Simulation summary

SSeTi (space group R3m) by PBE+D3(BJ) -> volume per atom 19.8 Å3/atom
Cu3Al5 (space group Pm) by EAM (force field) -> volume per atom 15.0 Å3/atom
ordered ZnS₀.₈Se₀.₂ (space group R3m) by PBEsol -> volume per atom 19.9 Å3/atom
CaCu5-type Co₅La (space group P6/mmm) by CHGNet 0.3.0 (machine-learned potential) -> volume per atom 14.5 Å3/atom; vs observed: volume = 14.96 Å³/atom (diffraction)
HfMoSi (space group Ima2) by PET-OMAD-S (machine-learned potential) -> volume per atom 16.1 Å3/atom
ordered VSe₀.₅S₀.₅ (space group P6̄m2) by PBEsol -> volume per atom 13.9 Å3/atom
orthorhombic tridymite (O₂Si) (space group C222₁), +0.75% biaxial strain in the (001) plane by Vashishta (force field) -> volume per atom 14.6 Å3/atom; vs observed: unstrained O2Si (C2221): volume = 15.08 Å³/atom (diffraction)
ordered Cd₀.₈Hg₀.₂Te (space group Imm2) by MACE-MPA-0 (machine-learned potential) -> volume per atom 36.9 Å3/atom
EuSrSiS4 (space group P21/m) by PBE+U -> volume per atom 24.8 Å3/atom
SnSi3 (space group P3m1) by MACE-MPA-0 (machine-learned potential) -> volume per atom 24.0 Å3/atom
osbornite (NTi), +1% biaxial strain in the (110) plane by PET-MAD-S 1.6 (machine-learned potential) -> volume per atom 9.7 Å3/atom; vs observed: unstrained NTi (Fm-3m): volume = 9.51 Å³/atom (diffraction)
CsCl-type CoFe by PBEsol -> volume per atom 11.0 Å3/atom; vs observed: volume = 11.66 Å³/atom (diffraction)